DFT results

ordered In0.8Al0.2As (Cm), neutral As vacancy defect (Vac_As) (site 1 of 5), 30-atom supercell by DFT-PBE (remark: doubtful: the moment doesn't fit the electron count, so bands are partly filled on this k-mesh) -> calculated gap between filled and empty levels 0.000 eV
ordered Ga0.8Al0.2P(100) surface (Imm2), 5.8 Å thick film by HSE06@PBE -> electron affinity 4.78 eV
LaYPt4Si4 (Cmmm), neutral Si antisite on the Pt site (Si_Pt) (site 1 of 2), 30-atom cell, μ_i = μ_i(pure element) by DFT-r2SCAN (remark: doubtful: it includes the strain energy of another functional's geometry) -> formation energy 1.39 eV
1T-platinum diselenide (P-3m1), neutral Pt interstitial (Pt_i), (0001) biaxial strain ε = -1.5%, 27-atom cell, Pt-rich limit by r²SCAN+rVV10 (remark: doubtful: it includes the strain energy of another functional's geometry) -> formation energy 2.70 eV
chalcopyrite BeSiAs2 by DFT-r2SCAN -> shear modulus (Hill average) 63.45 GPa, Young's modulus (Hill average) 152.3 GPa, elastic constant C11 147.0 GPa, elastic constant C12 52.66 GPa, elastic constant C13 53.20 GPa, elastic constant C33 149.4 GPa
AgAl3, (11-20)-cut slab, ~10 Å thick, outermost Ag replaced by Zn by DFT-r2SCAN -> density of states within about 0.2 eV of the Fermi level 0.438 states/eV per atom
BiSb3Se2Te4 (Pm), sheet, 1 layer by PBE+D3(BJ) -> ionization potential 4.99 eV
ScTaGaAl, (110)-cut slab, thickness: approx. 7 Å, indexing: ordered cell, substitution: In for outermost Al by DFT-PBEsol -> calculated band gap 0.00 eV
ordered In0.5Al0.5P0.5As0.5(11-20) surface (R3m), 12.4 Å thick film by DFT-HSE06 -> ionization potential 5.50 eV
Ge5SiN8 (I-4), neutral Ge vacancy (site 1 of 2), 28-atom cell, from the pure elements by SevenNet-0 (machine-learned potential) -> formation energy 8.15 eV
PtSSe (P3m1), 2D form, 2 layers thick by rev-vdW-DF2 (remark: doubtful) -> electron affinity 4.47 eV
ordered Rb0.5K0.5CuO2(010) surface (Amm2), 7.0 Å thick film by DFT-PBEsol -> electron affinity 3.62 eV
millerite (nickel monosulfide), neutral Ni interstitial (Ni_i), 30-atom supercell by DFT-PBE -> density of states within about 0.4 eV of the Fermi level 0.526 states/eV per atom
Sb2SeTe2 (P21/m) by HSEsol -> calculated band gap 0.54 eV [experimental value: Sb2SeTe2 (R-3m): band gap = 0.34 eV (296 K, optical transmission)]
Nb2VTiN4 (P-3m1), neutral Nb antisite on the vanadium site (Nb_V), 32-atom supercell by DFT-PBE -> density of states within about 0.4 eV of the Fermi level 0.510 states/eV per atom
zinc germanium nitride (ZnGeN2) (R3m), (11-20)-oriented surface, 8.1 Å thick film by DFT-PBE -> ionization potential 5.48 eV